Calculated properties

HSE06+D3(BJ) run on SrH2S2 (P-3m1, No. 164), neutral Sr vacancy (V_Sr), 45 atoms per supercell finished: theoretical widest gap in the density of states around E_F = 4.256 eV, theoretical gap between the highest occupied and lowest unoccupied levels = 0.145 eV, total magnetic moment per cell = 2 Bohr magnetons
LDA run on In2TeSe, neutral Te antisite on the Se site (Te_Se) in a sheet, 36 atoms per supercell finished: theoretical widest gap in the density of states around E_F = 1.081 eV, theoretical gap between the highest occupied and lowest unoccupied levels = 1.081 eV
r2SCAN run on CuCa2SrF8 (P-1, No. 2), neutral Cu interstitial (Cu_i), 36 atoms per supercell finished: theoretical widest gap in the density of states around E_F = 2.377 eV, theoretical gap between the highest occupied and lowest unoccupied levels = 0.035 eV
HSE06 run on rhombohedral double perovskite TaBiBa2O6 finished: theoretical widest gap in the density of states around E_F = 3.616 eV, theoretical gap between the highest occupied and lowest unoccupied levels = 3.616 eV [experiment: TaBiBa2O6 (R-3): band gap = 3.2 eV (film, 40 nm, optical absorption)]